{"compound": "B2 CdCa", "space_group": "Pm-3m", "method": "r²SCAN", "volume [Å³ per atom]": 28}
{"compound": "fluorite calcium fluoride", "system": "+2% equibiaxial strain in (111), other strain components zero", "method": "LDA", "hole mass (harmonic mean over directions) [m_e]": 1.970}
{"compound": "L11 CuPt", "system": "+4.5% strain along [0001], no Poisson relaxation", "method": "SevenNet-0 (machine-learned potential)", "lowest optical phonon at the zone centre (negative if imaginary) [cm⁻¹]": 77.90}
{"compound": "wurtzite silicon carbide", "system": "starting from the wurtzite structure", "method": "GGA-PBEsol", "computed band gap [eV]": 2.1, "measured": "band gap 3.3 eV (2H, 298 K, indirect, approximate)"}
{"compound": "trigonal ScInAlN3 (scandium indium aluminum nitride)", "space_group": "P3m1", "method": "GGA-PBE", "volume [Å³ per atom]": 11}
{"compound": "trigonal VZr2CN2", "space_group": "P3m1", "system": "fixed Ti2VCN2 cell", "method": "optB88-vdW", "density of states within about 0.2 eV of the Fermi level [states/eV per atom]": 0.325}
{"compound": "cubic rhenium trioxide", "system": "at 20 gigapascals", "method": "SevenNet-0 (machine-learned potential)", "remark": "without LO-TO splitting", "highest zone-center phonon frequency [cm⁻¹]": 741}
{"compound": "L12 Ni3Ge", "space_group": "Pm-3m", "method": "SevenNet-0 (machine-learned potential)", "volume [Å³ per atom]": 11}
{"compound": "cesium silver antimony chloride double perovskite", "space_group": "Fm-3m", "system": "+2.4% biaxial strain parallel to (111)", "method": "r²SCAN", "lattice constant a [Å]": 10.78, "density [g/cm³]": 3.761, "mean distance to the nearest neighbour [Å]": 2.885, "shortest distance from Ag to its first shell of neighbours [Å]": 2.729, "longest distance from Ag to its first shell of neighbours [Å]": 2.729, "strain normal to the (111) plane [%]": -2.495, "measured": "unstrained Cs2AgSbCl6 (Fm-3m): a = 10.664 Å (213 K, diffraction)"}
{"compound": "tetragonal TiTa2NbN4 (titanium tantalum niobium nitride)", "space_group": "I-4m2", "method": "PET-OMAD-S (machine-learned potential)", "lowest optical phonon at the zone centre (negative if imaginary) [cm⁻¹]": -226.4}
{"compound": "wurtzite CdS", "space_group": "P63mc", "system": "at 3 GPa", "method": "HSE06@PBE", "computed band gap [eV]": 2.2, "measured": "CdS (wurtzite, P63mc) at ambient pressure: band gap 2.42 eV (at Γ)"}
{"compound": "trigonal SrMg2As2 (strontium magnesium arsenide)", "space_group": "P-3m1", "method": "LDA", "computed smallest direct gap [eV]": 1.614}